DFT results

RbZn4(BO3)3 (space group P2/c, No. 13); DFT (r2SCAN); volume: 12.8 Å³/atom; vs experiment: volume = 12.80 Å³/atom (diffraction)
HfxTa1−xC (x = 0.733) (space group Fm-3m, No. 225), random-alloy phase; DFT (r2SCAN); volume: 12.1 Å³/atom